Computed values

1. ZrW4Mo5 (space group P4/mmm): PET-MAD-S 1.6 (machine-learned potential) modulus of rigidity (Hill average) 88.77 GPa, Hill-averaged Young's modulus 231.1 GPa, C11 348.9 GPa, C12 132.9 GPa, C13 116.2 GPa, C33 324.3 GPa
2. In2AlGa2As4Bi (space group C2221): SCAN (remark: doubtful: it includes the strain energy of another functional's geometry) excess enthalpy over a mechanical mixture of I-4m2 In2Al3As4Bi and I-4m2 In2Ga3As4Bi 10.37 meV per atom
3. Mg3SbAs5 (space group Cc): SOGGA computed band-gap energy 0.00 eV
4. Cu7BiO12 (space group No. 204), neutral copper vacancy (4-fold site), 40-atom cell, from the pure elements: BEEF-vdW (remark: doubtful: it includes the strain energy of another functional's geometry) defect formation energy 4.25 eV
5. Mg2PtPd (space group No. 65), neutral platinum vacancy, 32-atom cell, from the pure elements: HSE06 (remark: doubtful: it includes the strain energy of another functional's geometry) defect formation energy 2.37 eV
6. V4AuCuC2 (space group No. 187), platinum incorporated on the copper sublattice, 1 in 4: HSE06 electronic DOS in a window of about ±0.4 eV centered on the Fermi energy 0.406 states/eV per atom
7. Mg2BN2Br (space group C2/c): LAK (remark: doubtful: it includes the strain energy of another functional's geometry) heat of formation -1.33 eV per atom
8. Au4In7Bi (space group No. 215), neutral indium vacancy (site 2 of 3), 24-atom cell, from the pure elements: MACE-MPA-0 (machine-learned potential) defect formation energy 0.87 eV
9. U2Co2Al (space group No. 127), (100) slab, 3.5 Å film: LDA vacuum work function 3.68 eV
10. Sc7Hf2 (space group P-31m), neutral Sc vacancy (next to 6 Hf and 6 Sc), 27-atom cell, Sc-rich: SevenNet-0 (machine-learned potential) defect formation energy 1.46 eV
11. Li6UO6 (space group No. 166): PBEsol unit cell dimension a 8.352 Å, length of lattice vector c 7.359 Å; vs observed: a = 8.338, c = 7.352 Å (diffraction)
12. CsY2TlSe4 (space group No. 187): HSEsol computed direct gap E_g,dir 2.926 eV
13. ordered Ta0.5Nb0.5Mo (space group No. 35), (010) slab, 6.9 Å film: HSE12 computed band-gap energy 0.00 eV
14. MgRhZn, (001) film, about 14 Å thick (on the ordered crystal's own axes), with In for the outermost Mg: WC computed band-gap energy 0.00 eV
15. K4Li2AlGaP4 (space group I222): r2SCAN-L volume 22.7 Å3/atom
16. ordered ZrIn0.5Al0.5 (space group No. 123): LDA (remark: doubtful: it includes the strain energy of another functional's geometry) heat of formation -0.44 eV per atom
17. VWCr2 (space group No. 225): revTPSS electronic DOS in a window of about ±0.4 eV centered on the Fermi energy 0.607 states/eV per atom
18. Fr2VOF5 (space group No. 107), (100) slab, 6.3 Å film: r2SCAN+rVV10 (remark: doubtful: it includes the strain energy of another functional's geometry) surface formation energy 0.20 J m-2
19. Zr2TaGe2 (space group No. 127): PET-OMat-S (machine-learned potential) modulus of rigidity (Hill average) 77.78 GPa, Hill-averaged Young's modulus 197.5 GPa, C11 242.6 GPa, C12 105.9 GPa, C13 99.48 GPa, C33 199.1 GPa
20. Sc3Zr (space group No. 123): PBEsol heat of formation 0.02 eV per atom
21. Cu3BiO4 (space group No. 223), chlorine incorporated on the oxygen sublattice, 1 in 16: HSE06 (remark: doubtful: it includes the strain energy of another functional's geometry) ΔE_sub 0.98 eV
22. Co2Pd3Ni4 (space group No. 12), (001) slab, 11.0 Å film: HSE06 magnetization M 0.97 μB per atom
23. In2GaAlP4 (space group No. 38), neutral gallium self-interstitial, 32-atom cell: HSE06 computed largest gap near E_F 1.000 eV, computed HOMO-LUMO gap 0.000 eV; vs observed: undoped Al0.25Ga0.25In0.5P (alloy, F-43m): band gap 2.25 eV (disordered alloy, at direct-indirect crossover composition)
24. Au6Ag5Sn, (010) thin film, about 9 Å thick ({11-20} on the underlying hexagonal axes), with Pd for the outermost Ag: r²SCAN vacuum work function 4.87 eV
25. Ni3AuInBi (space group P3m1), (11-20) surface, 6.6 Å film: HSE06 (remark: doubtful: it includes the strain energy of another functional's geometry) surface formation energy 0.92 J m-2
26. YbIn (space group Pm-3m): r2SCAN+D4 (remark: doubtful: the average over energy may be far from the value at the Fermi level itself, and can even change the other way) electronic DOS in a window of about ±0.4 eV centered on the Fermi energy 5.383 states/eV per atom
27. Mg2HgZn2Se5 (space group No. 119), (100) slab, 4.1 Å film: SOGGA (remark: doubtful: it includes the strain energy of another functional's geometry) surface formation energy 0.33 J m-2
28. Zr2Ni4ZnAl (space group No. 164): PBEsol heat of formation -0.54 eV per atom
29. La3CrAl3Ge2 (space group P-62m), (10-10) surface, 18.6 Å film: r²SCAN magnetization M 0.38 μB per atom
30. SrGa2Se2Te2 (space group No. 66), neutral gallium vacancy, 28-atom cell: PBEsol (remark: doubtful) total magnetic moment per cell 0.495 μB, maximum atom-resolved spin moment 0.087 μB
31. HgNO3I (space group Pnma), sheet, 1 layer: r2SCAN+D3(BJ) cleavage energy E_cl 0.19 J m-2
32. argutite (GeO2), vanadium incorporated on the germanium sublattice, 1 in 8: PBEsol total magnetic moment per cell 1 μB, maximum atom-resolved spin moment 0.820 μB